Computed values

BaNiZnCl6 (P312, No. 149) / HSE06 / E_form: -1.73 eV atom⁻¹
ordered Ba0.5Sr0.5WO4 (I-4m2, No. 119) / r²SCAN (remark: doubtful) / harmonic mean of the directional hole effective masses: 2.557 m_e
Mo3Ru (P4/mmm, No. 123), lattice fixed to that of Ta3Ru / r²SCAN / average nearest-neighbour interatomic distance: 2.779 Å / mean distance between the Mo site and its first-shell neighbors: 2.932 Å
NaRuF6 (R-3, No. 148) / HSE06 (remark: doubtful: it relaxed to a cell whose proportions differ from the given one's by over 8%) / atomic volume: 17.4 Å3/atom
Lu2Y2GaN5 (R-3m, No. 166) / r²SCAN (remark: without LO-TO splitting) / highest-frequency Γ mode without LO–TO splitting: 604 cm⁻¹
ordered Mg0.5Hg0.5S (Pmc21, No. 26) / r²SCAN (remark: without LO-TO splitting) / highest-frequency Γ mode without LO–TO splitting: 347 cm⁻¹
Rb2CaCdF6 (Fm-3m, No. 225) / AK13 / ⟨ε∞⟩: 2.005 / direction-averaged n(0): 1.416 / Δn (ne − no): 0.000
ordered GaSbTe0.5S1.5Se (P1, No. 1) / HSE06 / ρ: 4.232 g cm⁻³ / average nearest-neighbour interatomic distance: 2.377 Å / a: 6.520 Å / length of lattice vector b: 7.188 Å / lattice parameter c: 7.732 Å / mean bond length between the Sb site and its 4 nearest neighbours: 2.796 Å
GaP (P42/mnm, No. 136) / SCAN (remark: doubtful: it includes the strain energy of another functional's geometry) / total energy per atom referenced to the zinc-blende (B3) structure: 91.01 meV atom⁻¹
Ba4BiAs3O10 (P1, No. 1) / PBEsol / conduction-band effective mass: 1.20 m_e
EuBi2O4I (P4/mmm, No. 123) / r²SCAN / atomic volume: 18.9 Å3/atom; vs experiment: volume = 18.52 Å³/atom (diffraction)
W5Ru3 (Pm) / MACE-MPA-0 (machine-learned potential) / lowest optical-branch frequency at the BZ center (negative for an imaginary mode): 25.56 cm⁻¹
Ba2Cu2HfSe3S2 (C2/m, No. 12) / HISS / calculated E_gap: 1.31 eV
Pb3SrNb2O9 (P-3m1, No. 164) / AM05 / atomic volume: 15.8 Å3/atom
KIBr2 (R-3m, No. 166) / r²SCAN / a: 5.231 Å / lattice parameter c: 24.65 Å / ρ: 2.778 g cm⁻³ / average nearest-neighbour interatomic distance: 2.875 Å
Ru2Si (Fm-3m) / rev-vdW-DF2 / E_form: -0.03 eV atom⁻¹
PdAl3 (P21/m, No. 11) / HSE06 (remark: doubtful: it includes the strain energy of another functional's geometry) / E_form: -0.49 eV atom⁻¹
Ag3In (I4/mmm, No. 139) / r²SCAN / E_form: -0.05 eV atom⁻¹
K3AuSeS (R3c, No. 161) / PET-OMAD-S (machine-learned potential) / atomic volume: 32.4 Å3/atom
ordered Al0.8Ga0.2 (I4/m, No. 87) / r²SCAN / E_form: 0.04 eV atom⁻¹
Sc4TiO8 (C2/m) / rev-vdW-DF2 / atomic volume: 12.2 Å3/atom
ordered Ba0.5Sr0.5NiRuGe2 (C222, No. 21) / PBEsol (remark: without LO-TO splitting) / highest-frequency Γ mode without LO–TO splitting: 287 cm⁻¹
In2H2O2SeS (Pm) / LDA / conduction-band effective mass: 0.19 m_e
Ga2AlP2As (Imm2, No. 44), +3% (010) biaxial strain, out-of-plane dimension fixed / mTASK / calculated minimum direct band gap: 2.566 eV